Computed values

formula; symmetry; system; functional; remark; result; experimental value
SnGe3HfSiN8; Pm, No. 6; -0.75% uniaxial strain along [100]; DFT (PBE); -; "lattice parameter a 8.113 Å; lattice parameter b 3.197 Å; lattice parameter c 8.440 Å; density ρ 5.669 g/cm³; mean nearest-neighbor separation 1.863 Å; shortest Ge–X distance (X in the first shell) 1.850 Å"; -
rhombohedral potassium niobate; -; -; vdW-DF-C09; -; mean atomic volume 12.8 Å³ per atom; KNbO3 (P4mm): volume = 12.98 Å³/atom (diffraction)
α-tin monoxide; -; started as P4/nmm; DFT (PBEsol); -; density of states N(E) averaged over approximately EF ± 0.4 eV 0.046 states/eV per atom; -
AlBN2; Pmm2, No. 25; at 2 GPa; r2SCAN+D3(BJ); -; CBM effective mass 0.46 m_e; -
GePb3C3Sn; Pmm2, No. 25; -; SevenNet-l3i5 (machine-learned potential); -; ΔHf 1.06 eV per atom; -
InGa2P3; P3m1, No. 156; -; DFT (r2SCAN); -; K0 81 GPa; -
TiFePt2Ni4; Pmmm, No. 47; -; PET-OMat-S (machine-learned potential); -; mean atomic volume 12.7 Å³ per atom; -
BaSr2Ti3O9; P-3m1, No. 164; +2% biaxial strain in the (0001) plane; DFT (PBE); -; "lattice parameter a 5.733 Å; lattice parameter c 6.801 Å; density ρ 5.148 g/cm³; mean nearest-neighbor separation 2.161 Å; shortest O–X distance (X in the first shell) 2.002 Å; largest O–ligand distance in the first coordination shell 2.012 Å"; -
CaPbHf2O6; P4/mmm; -; hybrid DFT (HSE06); -; calculated direct gap Eg,dir 4.659 eV; -
Be3ZnSe4; P-43m, No. 215; -; HSE06+D3(BJ); -; calculated energy band gap 3.62 eV; -
GeZr2O6; C2, No. 5; +1.5% uniaxial strain along [001]; PW91; -; calculated energy band gap 4.50 eV; -
TaCoW2; F-43m, No. 216; +1% biaxial strain in the (001) plane; EAM (force field); not the ground state; "E(ε) − E(0) 2.477 meV atom⁻¹; average in-plane stress (tensile positive) 2.566 GPa"; -
Mg2BiCl; R3m, No. 160; -; DFT (PBEsol); -; mean atomic volume 26.3 Å³ per atom; -
Cu3Au-type Pt3In; -; -; LAK; -; "density of states N(E) averaged over approximately EF ± 0.2 eV 0.693 states/eV per atom; Fermi-surface average of vF 4.326 10⁵ m/s"; -
MoSeTe; -; isolated sheet; DFT (PBE); doubtful; density of states N(E) averaged over approximately EF ± 0.2 eV 0.208 states/eV per atom; -
KLaHf2O6; P4/mmm, No. 123; -; DFT (PBE); -; mean atomic volume 14.2 Å³ per atom; -
cubic perovskite CsCdF3; Pm-3m; -; DFT (PBE); -; mean atomic volume 19.0 Å³ per atom; -
SnMg; Fm-3m, No. 225; -; DFT (r2SCAN); without LO-TO splitting; highest phonon wavenumber at q = 0 (without LO–TO splitting) 207 cm^-1; -
P2O2S; I4/mmm, No. 139; -; DFT (r2SCAN); doubtful; density of states N(E) averaged over approximately EF ± 0.2 eV 0.043 states/eV per atom; -
CuAu-ordered InGaSb2; P-4m2, No. 115; -; PBE+D3(BJ); -; mean atomic volume 31.9 Å³ per atom; -
Ti2Nb3CN4; Immm, No. 71; -; PET-OMAD-S (machine-learned potential); -; K0 279 GPa; -
PtAl; Pm-3m, No. 221; on the lattice of NiAl; optB88-vdW; without LO-TO splitting; highest phonon wavenumber at q = 0 (without LO–TO splitting) 332 cm^-1; -
TaMoSe4; -; isolated sheet; DFT-LDA; -; density of states N(E) averaged over approximately EF ± 0.2 eV 0.592 states/eV per atom; -
MgGeN2; P-6m2; -; PET-OMat-S (machine-learned potential); -; "arithmetic mean of the Voigt and Reuss shear moduli 65.93 GPa; VRH Young's modulus 170.8 GPa; C11 185.7 GPa; C12 137.1 GPa; C13 74.30 GPa; C33 316.3 GPa"; -
Ge2Si; Imm2, No. 44; -; GFN1-xTB (tight binding); -; mean atomic volume 23.5 Å³ per atom; -
ScAl2BN4; Pm; -; revTPSS; -; calculated direct gap Eg,dir 2.558 eV; -
germanium diselenide; -; isolated sheet, +1.6% biaxial strain in its plane; DFT (PBEsol); -; EA 5.85 eV; -
CdZnSSe; P3m1, No. 156; +1.2% uniaxial strain along [0001]; DFT (PBEsol); without LO-TO splitting; highest phonon wavenumber at q = 0 (without LO–TO splitting) 274 cm^-1; -
Ru5Pt3; P-6m2, No. 187; -1% biaxial strain in the (0001) plane; MACE-MPA-0 (machine-learned potential); -; "E(ε) − E(0) 5.971 meV atom⁻¹; average in-plane stress (tensile positive) -6.739 GPa"; -
zinc-blende AlP; F-43m; -; DFT-LDA; -; calculated energy band gap 1.45 eV; band gap = 2.45 eV (300 K, indirect)
NbVSe2Te2; P-6m2; at 3 GPa; DFT (r2SCAN); -; "density of states N(E) averaged over approximately EF ± 0.2 eV 0.544 states/eV per atom; degree of spin polarisation around EF -5.73 %; maximum spin magnetic moment on a single atom 1.127 μB"; -
Mg3F2Br4; I4/mmm, No. 139; +1.2% biaxial strain in the (001) plane; RPBE; -; "harmonic average of the effective mass of holes over crystal directions 1.616 m_e; E(ε) − E(0) 0.982 meV atom⁻¹; average in-plane stress (tensile positive) 0.538 GPa"; -